intermetallic CoPtNi [P3m1], (112̄0) plane strained biaxially by -1.5%; EAM (force field); strain energy E_s: 4.690 meV atom⁻¹; avg. in-plane stress (+ = tension): -4.119 GPa
barium zinc gallium germanide BaZnGa₂Ge [F222], F222-ordered; optB88-vdW; DOS within ~0.4 eV of E_F: 0.324 states/eV per atom
palladium germanide PdGe₂ [Cmce], uniaxial strain ∥ [001]: +1.5%; HSE06; DOS within ~0.4 eV of E_F: 0.301 states/eV per atom; strain energy E_s: 1.691 meV atom⁻¹; uniaxial stress (+ tensile, − compressive): 1.990 GPa
zinc sulfide [Cmcm]; r2SCAN+rVV10; volume per atom: 18.4 Å³ per atom [measured: ZnS (16-layer polytype, P63mc): volume = 19.78 Å³/atom (diffraction)]
CrHf₄C₂N₃ [I4mm]; HSE06 (remark: not the ground state); net magnetic moment μ: 0.28 μB per atom
LuLiSn2 [P4/nmm]; r2SCAN; computed band gap: 0.00 eV
L12 Pt₃Zr; rSCAN; computed band gap: 0.00 eV
cobalt chromium gallium oxide Co₂CrGaO₆ [R3], (0001) plane strained biaxially by -1.6%; HSE03; net magnetic moment μ: 0.30 μB per atom
intermetallic Mo₃Pt₅ [Pmm2]; r2SCAN; longest Pt–neighbour distance in the first coordination sphere: 2.949 angstrom
intermetallic MnFePtNi [Pmmm], at a pressure of 3 GPa; PBEsol; a: 3.620 angstrom; lattice constant b: 3.641 angstrom; unit cell dimension c: 3.666 angstrom; mass density: 12.53 g/cm3; ⟨d_NN⟩: 2.567 angstrom
C14 Co₃Mo₂Si, lattice parameters set to Mn₂Co₃Si values; HSE12s; computed band gap: 0.00 eV
full-Heusler GaCo₂Zr [Fm3̄m], (001) plane strained biaxially by -1%; PBEsol; net magnetic moment μ: 0.24 μB per atom
Li₂RbBrCl₂ [Immm], uniaxial strain ∥ [010]: +1.6%; HSE06; longest Rb–neighbour distance in the first coordination sphere: 3.461 angstrom
Co4Pd3Pt2 [C2/m], on the lattice of Co4Pd3Ni2; r2SCAN; DOS within ~0.2 eV of E_F: 0.704 states/eV per atom; near-E_F spin polarization: -63.80 %; maximum atom-resolved spin moment: 2.081 μB
Na2ZnBr4 [Cmmm], +2% biaxial strain in the (001) plane, other dimensions held; HSE06 (remark: doubtful); hole effective mass (harmonic mean over directions): 1.206 mₑ
lithium nickel bromide Li₂NiBr₅ [Cm]; PBEsol; maximum atom-resolved spin moment: 0.280 μB
cobalt aluminum germanide Co₂AlGe [Fm3̄m]; BEEF-vdW; C12: 128.0 GPa; C44: 93.85 GPa; maximum atom-resolved spin moment: 0.657 μB; ν (Hill average): 0.298; longitudinal wave speed c_L in a polycrystal: 6.006 km/s; aggregate shear-wave velocity V_S: 3.224 km/s
intermetallic BaCa₂Hg₄ [Immm]; SevenNet-l3i5 (machine-learned potential); lowest ω_opt(Γ) (< 0 if imaginary): 25.28 1/cm
intermetallic MgIrAgIn [P4̄3m]; r2SCAN; ΔH_f: -0.25 eV atom⁻¹
Sn₄Ni₄Ru₃FeMn₄ [P4̄3m]; r2SCAN; ΔH_f: -0.19 eV atom⁻¹
Cu2HgSiSTe3 [Cm]; HSE06; computed band gap: 0.92 eV
C2Cl4N3As [Cmcm]; rVV10; CBM effective mass: 1.49 mₑ
niobium germanide Nb₂Ge [I4/mmm]; RPA@r2SCAN; ΔH_f: -0.32 eV atom⁻¹
intermetallic TiMnFe₄ [F4̄3m]; AM05; DOS within ~0.2 eV of E_F: 0.859 states/eV per atom; near-E_F spin polarization: 17.75 %; maximum atom-resolved spin moment: 3.176 μB
intermetallic Ni₃Pt₄Cu [P4/mmm]; LDA; net magnetic moment μ: 0.31 μB per atom
TiCdCu₂Se₂Te₂ [Fmm2]; r2SCAN; hole effective mass (harmonic mean over directions): 0.626 mₑ
intermetallic Au₂Pb₃ [P6₃/mmc], (0001) plane strained biaxially by -0.5%; HSE06; computed band gap: 0.00 eV
Fe2CoAlC [P4/mmm], at 3 GPa; LDA (remark: doubtful); volume per atom: 9.6 Å³ per atom
Ga₂NiRh₂MnTi₂ [P4̄m2]; PET-OMat-S (machine-learned potential); volume per atom: 13.6 Å³ per atom
ZrPdAuTl [F-43m]; OFR2; DOS within ~0.2 eV of E_F: 0.417 states/eV per atom; average electron speed at the Fermi level: 6.286 10⁵ m/s
platinum palladium silicide Pt₂Pd₃Si₄ [P3m1]; PET-OMat-S (machine-learned potential) (remark: without LO-TO splitting); highest-frequency Γ mode without LO–TO splitting: 368 1/cm
Co2Ni3Pt3Al4 [Pm], at 10 GPa; r2SCAN; net magnetic moment μ: 0.31 μB per atom